How well do first-principles methods describe NaMnP2O7 (P-1)?

### Volume
| source | value | notes |
|---|---|---|
| PBE+U | 12.06 Å³/atom | calculated |
| measured | 12.18 Å³/atom | diffraction |